DFT results

formula, symmetry, case, theory, remark, highest Γ-point phonon frequency [cm^-1], measured
SnHgSe, P3m1, -, DFT-r2SCAN, without LO-TO splitting, 150, -
YGa4BN6, P3m1, -, DFT-PBEsol, without LO-TO splitting, 1072, -
BiCoTe, Pmn2₁, -, DFT-HSE06, without LO-TO splitting, 260, -
CaF2-type FeSi₂, -, "(111) plane strained biaxially by +1%, remaining dimensions unchanged", DFT-PBEsol, without LO-TO splitting, 313, -
double perovskite WCa₃O₆, -, -, DFT-r2SCAN, without LO-TO splitting, 812, "highest zone-centre phonon 810 cm⁻¹ (polycrystal, Raman)"
Ga, Cmcm, -, DFT-PBEsol, without LO-TO splitting, 193, Ga (Cmce): highest zone-centre phonon 246 cm⁻¹ (Raman scattering)
Ag3SF, R3, -, DFT-PBEsol, without LO-TO splitting, 295, -
GaCaP, P4/nmm, -, SevenNet-l3i5 (machine-learned potential), without LO-TO splitting, 379, -
Zn₅Hg₂S₄Se₃, R3m, -, DFT-r2SCAN, without LO-TO splitting, 331, -
SrCuSeF, P4/nmm, +1% uniaxial strain along [110], DFT-PBEsol, without LO-TO splitting, 304, -
SrLaTi2O6, I-42m, -, DFT-PBEsol, without LO-TO splitting, 738, -
BiHgRbF₆, P312, -, DFT-r2SCAN, without LO-TO splitting, 415, -
AlB₂N₃, P6₃mc, at 12 GPa, DFT-PBEsol, without LO-TO splitting, 1278, -
GaAg₂Y₂, Cmmm, in the unit cell of Y₂Cu₂Ga, DFT-PBEsol, without LO-TO splitting, 240, -
YCdRbF₆, P312, -, DFT-PBEsol, without LO-TO splitting, 445, -
Mo3WO12, P1, +1.5% biaxial strain in the (001) plane, DFT-PBEsol, without LO-TO splitting, 1025, -
ordered Cu₂Te₀.₅Se₂.₅, I4/m, -, DFT-r2SCAN, without LO-TO splitting, 194, -
Heusler MnCo2Si, Fm-3m, +1% biaxial strain in the (001) plane, DFT-r2SCAN, without LO-TO splitting, 323, -
AlGa₄Sb₄As, I4̄m2, -, DFT-HSE06, without LO-TO splitting, 346, -
YCoAl2, Cmcm, +1.5% uniaxial strain along [100], DFT-PBEsol, without LO-TO splitting, 349, -
W₃FeV₄, Im3̄m, -, DFT-HSE06, without LO-TO splitting, 332, -
Li₂NaF₃, Immm, -, AM05, without LO-TO splitting, 497, -
Sn₅Sr, P6/mmm, -, DFT-r2SCAN, without LO-TO splitting, 145, -
TiAuAgCs₂S₄, C222, at 1 GPa, DFT-PBEsol, without LO-TO splitting, 407, -
TiBaLi₂O₄, I4̄2m, -, PBEsol+U, without LO-TO splitting, 691, -
Zr₄S₃SeTe₄, P3m1, in the unit cell of Sn₄S₃SeTe₄, rVV10, without LO-TO splitting, 257, -
SnZn₂GeP₄, I4̄, strained +1.2% in shear between [100] and [001], DFT-r2SCAN, without LO-TO splitting, 375, -
GeTe₂, P2₁/c, -, rVV10, without LO-TO splitting, 209, -
ordered PbS₀.₅Se₀.₅, C2/m, -1% biaxial strain parallel to (001), DFT-r2SCAN, without LO-TO splitting, 208, -
TaBiO₄, I4₁/a, -, PET-MAD-S 1.6 (machine-learned potential), without LO-TO splitting, 799, -
Au₂RaBr₆, Immm, -, DFT-PBEsol, without LO-TO splitting, 233, -
ZnNiPdCa₂, Imm2, "(001) plane strained biaxially by +3%, remaining dimensions unchanged", DFT-PBEsol, without LO-TO splitting, 196, -